Crystal, Symmetry, System, Method, Result, observed
O4 Ti1 W1, Pmmm, (100) in-plane biaxial strain of +3%, DFT-r2SCAN, unit-cell parameter a 2.790 Å; unit cell dimension b 6.962 Å; lattice constant c 6.978 Å; mass per unit volume 7.245 g/cm3; average nearest-neighbour interatomic distance 1.990 Å; minimum first-shell distance around W 1.980 Å, -
ScBa2Cu3O7, Pmmm, at 8 GPa, DFT-PBEsol, unit-cell parameter a 3.673 Å; unit cell dimension b 3.775 Å; lattice constant c 11.08 Å; mass per unit volume 6.725 g/cm3; average nearest-neighbour interatomic distance 2.015 Å; minimum first-shell distance around Cu 1.842 Å, -
C5 Ta4, I4/m, (001) in-plane biaxial strain of +2%, DFT-PBE, unit-cell parameter a 7.191 Å; lattice constant c 4.351 Å; mass per unit volume 11.57 g/cm3; average nearest-neighbour interatomic distance 2.185 Å; minimum first-shell distance around C 2.182 Å; maximum first-shell bond length around carbon 2.385 Å, -
Mg1 Nb2 Se6, P42/mnm, -, DFT-PBE, unit-cell parameter a 6.347 Å; lattice constant c 11.08 Å; mass per unit volume 5.089 g/cm3; average nearest-neighbour interatomic distance 2.548 Å, -
Ba6 Ge1 O10 Si1, I-42m, (110) in-plane biaxial strain of +0.5%, DFT-r2SCAN, unit-cell parameter a 7.309 Å; lattice constant c 11.52 Å; mass per unit volume 5.856 g/cm3; average nearest-neighbour interatomic distance 2.142 Å; minimum first-shell distance around Si 1.648 Å; maximum first-shell bond length around silicon 1.649 Å, -
wurtzite aluminium nitride, -, at 3 GPa, DFT-PBE, unit-cell parameter a 3.116 Å; lattice constant c 4.990 Å; mass per unit volume 3.245 g/cm3; average nearest-neighbour interatomic distance 1.893 Å; smallest separation between any aluminum atom and another atom 1.893 Å, "AlN (P63mc) at ambient pressure: a = 3.11, c = 4.982 Å (fully relaxed), density 3.25 g/cm³ (ceramic)"
fcc platinum, -, -, DFT-r2SCAN, unit-cell parameter a 3.950 Å; mass per unit volume 21.03 g/cm3; average nearest-neighbour interatomic distance 2.793 Å, "a = 3.924 Å (fcc), density 21.45 g/cm³ (pure)"
ordered NbAs0.25P0.75, C2, (001) in-plane biaxial strain of +0.8%, DFT-PBEsol, unit-cell parameter a 4.775 Å; unit cell dimension b 11.45 Å; lattice constant c 4.722 Å; mass per unit volume 6.940 g/cm3; average nearest-neighbour interatomic distance 2.530 Å; minimum first-shell distance around As 2.559 Å, -
4H-germanium, -, -, DFT-PBEsol, unit-cell parameter a 4.017 Å; lattice constant c 13.16 Å; mass per unit volume 5.245 g/cm3; average nearest-neighbour interatomic distance 2.458 Å; minimum first-shell distance around Ge 2.454 Å; maximum first-shell bond length around germanium 2.478 Å, "a = 3.99, c = 13.107 Å (4-layer polytype, powder X-ray diffraction refinement); Ge (cubic, Fd-3m): density 5.323 g/cm³ (298 K)"
Re1 Se4 Sn1, P2/m, -, rev-vdW-DF2, unit-cell parameter a 5.576 Å; unit cell dimension b 3.622 Å; lattice constant c 6.904 Å; mass per unit volume 7.403 g/cm3; average nearest-neighbour interatomic distance 2.556 Å; angle β between the conventional lattice vectors a and c 92.99 deg, -
ordered Ta0.5Nb0.5N, P-6m2, -, DFT-PBE, unit-cell parameter a 2.972 Å; lattice constant c 11.39 Å; mass per unit volume 11.51 g/cm3; average nearest-neighbour interatomic distance 2.217 Å, -
N6 Nb1 Ta2 V3, P-6, (0001) in-plane biaxial strain of +3%, DFT-r2SCAN, unit-cell parameter a 5.220 Å; lattice constant c 5.593 Å; mass per unit volume 8.700 g/cm3; average nearest-neighbour interatomic distance 2.022 Å; minimum first-shell distance around Ta 2.158 Å; maximum first-shell bond length around tantalum 2.158 Å, -
Ca2 O6 Sn1 Ti1, P4/mmm, at 9 GPa, DFT-r2SCAN, unit-cell parameter a 3.891 Å; lattice constant c 7.755 Å; mass per unit volume 4.847 g/cm3; average nearest-neighbour interatomic distance 2.072 Å; minimum first-shell distance around Sn 1.946 Å; maximum first-shell bond length around tin 2.002 Å, -
As1 Nb1 P1, Cm, at 8 GPa, DFT-PBEsol, unit-cell parameter a 8.995 Å; unit cell dimension b 3.241 Å; lattice constant c 13.17 Å; mass per unit volume 6.932 g/cm3; average nearest-neighbour interatomic distance 2.475 Å; minimum first-shell distance around Nb 2.516 Å, -
ZrTiSi2, Pmn21, at 7.5 GPa, DFT-PBE, unit-cell parameter a 3.675 Å; unit cell dimension b 6.644 Å; lattice constant c 5.109 Å; mass per unit volume 5.199 g/cm3; average nearest-neighbour interatomic distance 2.506 Å; minimum first-shell distance around Si 2.405 Å, -
NaAuCl2, Amm2, -, DFT-PBEsol, unit-cell parameter a 3.851 Å; unit cell dimension b 3.623 Å; lattice constant c 12.30 Å; mass per unit volume 5.628 g/cm3; average nearest-neighbour interatomic distance 2.646 Å; minimum first-shell distance around Na 2.732 Å, -
Cr1 O2 Pd1, C2/m, -, DFT (LDA), unit-cell parameter a 4.735 Å; unit cell dimension b 2.888 Å; lattice constant c 6.226 Å; mass per unit volume 7.645 g/cm3; average nearest-neighbour interatomic distance 1.943 Å; angle β between the conventional lattice vectors a and c 103.7 deg, -
B2 Os1 V2, P4/mnc, -, DFT-PBE, unit-cell parameter a 5.695 Å; lattice constant c 6.321 Å, -
Na2AuNbO4, P-6m2, -, DFT-PBE, unit-cell parameter a 3.635 Å; lattice constant c 10.81 Å; mass per unit volume 5.366 g/cm3; average nearest-neighbour interatomic distance 2.072 Å, -
Ru2 S2 Se1 Sn1, Pc, (010) in-plane biaxial strain of +1%, DFT-PBE, unit-cell parameter a 6.285 Å; unit cell dimension b 6.063 Å; lattice constant c 6.268 Å; mass per unit volume 6.968 g/cm3; average nearest-neighbour interatomic distance 2.389 Å; minimum first-shell distance around Ru 2.272 Å, -
Ga1 Ge2 In1 Te5, P3m1, (0001) in-plane biaxial strain of -2%, rev-vdW-DF2, unit-cell parameter a 4.117 Å; lattice constant c 16.98 Å; mass per unit volume 6.448 g/cm3; average nearest-neighbour interatomic distance 2.868 Å; minimum first-shell distance around Ge 2.887 Å; maximum first-shell bond length around germanium 3.011 Å, -
Cd1 Co5 O6, P3m1, at 8 GPa, DFT-PBE, unit-cell parameter a 3.186 Å; lattice constant c 16.04 Å; mass per unit volume 5.926 g/cm3; average nearest-neighbour interatomic distance 1.945 Å; mean bond length between the Co site and its 4 nearest neighbours 1.935 Å, -
Ga2 Ge1 Sb2 Te7, P3m1, -, r2SCAN+rVV10, unit-cell parameter a 4.150 Å; lattice constant c 23.58 Å; mass per unit volume 6.370 g/cm3; average nearest-neighbour interatomic distance 2.890 Å, -
Mo2ReS6, P3m1, +1.5% biaxial strain in the (0001) plane, PBE+D3(BJ), unit-cell parameter a 3.206 Å; lattice constant c 17.66 Å; mass per unit volume 6.027 g/cm3; average nearest-neighbour interatomic distance 2.403 Å; minimum first-shell distance around Re 2.386 Å; maximum first-shell bond length around rhenium 2.391 Å, -
CuPt-ordered In0.5Ga0.5P, R3m, -, DFT-PBE, unit-cell parameter a 4.057 Å; lattice constant c 19.95 Å; mass per unit volume 4.318 g/cm3; average nearest-neighbour interatomic distance 2.436 Å, -
Bi6 P4 V1, P63mc, -, DFT-PBE, unit-cell parameter a 11.38 Å; lattice constant c 5.907 Å, -
Al1 Cu1 Ir1, C2/m, -, DFT-r2SCAN, unit-cell parameter a 8.709 Å; unit cell dimension b 4.214 Å; lattice constant c 5.019 Å; mass per unit volume 11.85 g/cm3; average nearest-neighbour interatomic distance 2.503 Å; angle β between the conventional lattice vectors a and c 120.7 deg, -
N3 Nb1 Ti2, Immm, uniaxially strained by +1.5% along [100], DFT-PBE, unit-cell parameter a 3.086 Å; unit cell dimension b 4.304 Å; lattice constant c 9.101 Å; mass per unit volume 6.337 g/cm3; average nearest-neighbour interatomic distance 2.136 Å; minimum first-shell distance around Ti 2.127 Å, -
Cs2 S2 Zn1, Ibam, (001) in-plane biaxial strain of +3%, DFT (LDA), unit-cell parameter a 7.203 Å; unit cell dimension b 13.92 Å; lattice constant c 6.144 Å; mass per unit volume 4.261 g/cm3; average nearest-neighbour interatomic distance 2.754 Å; minimum first-shell distance around Cs 3.362 Å, -
Sn3Ge5Se7Te, Pm, -, rev-vdW-DF2, unit-cell parameter a 8.899 Å; unit cell dimension b 4.042 Å; lattice constant c 11.38 Å; mass per unit volume 5.675 g/cm3; average nearest-neighbour interatomic distance 2.649 Å; angle β between the conventional lattice vectors a and c 90.30 deg, -
ordered NaMg0.5Cd0.5, P63/mmc, -, DFT (LDA), unit-cell parameter a 4.998 Å; lattice constant c 9.526 Å; mass per unit volume 2.944 g/cm3; average nearest-neighbour interatomic distance 3.013 Å; minimum first-shell distance around Cd 2.886 Å; maximum first-shell bond length around cadmium 3.311 Å, -
2H-SiC, P63mc, +0.5% uniaxial strain along [0001], DFT-PBE, unit-cell parameter a 3.090 Å; lattice constant c 5.099 Å; mass per unit volume 3.157 g/cm3; average nearest-neighbour interatomic distance 1.894 Å; minimum first-shell distance around C 1.894 Å; maximum first-shell bond length around carbon 1.914 Å, "unstrained SiC (2H wurtzite, P63mc): density 3.2 g/cm³ (single crystal, X-ray density, X-ray diffraction); unstrained SiC (2H, P63mc): a = 3.08 Å (approximate value)"